Calculated properties

RbNaZnO₂ in C2/m, #12
functional: HSE06 hybrid DFT
computed band gap: 3.1 eV

Ta2WTiC2 in Pm
functional: HSE06 hybrid DFT
computed band gap: 0.0 eV

ordered In₀.₅Ga₀.₅Te in P3m1, #156, +2.4% biaxial strain in the (0001) plane, other dimensions held
functional: HSEsol
computed band gap: 0.4 eV

K₃AlP₂ in Ibam, #72, +0.8% biaxial strain in the (001) plane
functional: r2SCAN meta-GGA
computed band gap: 1.2 eV

3R graphite (C), +1% uniaxial strain along [11-20]
functional: LDA (VWN)
computed band gap: 0.0 eV
observed: unstrained C (diamond, Fd-3m): band gap 5.5 eV (298 K)

FeZn in Pm-3m, #221
functional: PBEsol+DMFT
computed band gap: 0.0 eV

K₂CdGeS₄ in C2, #5
functional: DD-RSH-CAM
computed band gap: 4.2 eV

hcp Ag, +4.5% shear strain between [0001] and [11-20]
functional: HSE06 hybrid DFT
computed band gap: 0.0 eV
observed: unstrained Ag (Fm-3m): band gap 0 eV (a metal, no gap)

Ga₉NAs₈ in P31m, #157, +1.6% biaxial strain in the (10-10) plane
functional: r2SCAN meta-GGA
computed band gap: 0.0 eV

SnSiGe2 in Pmm2, -1.6% uniaxial strain along [100]
functional: SCAN+rVV10
computed band gap: 0.0 eV

NaAlS2 in R3m
functional: DD-PBE0
computed band gap: 3.7 eV

Zr3Mo2 in R-3m, on the lattice of Ti3Mo2
functional: r2SCAN meta-GGA
computed band gap: 0.0 eV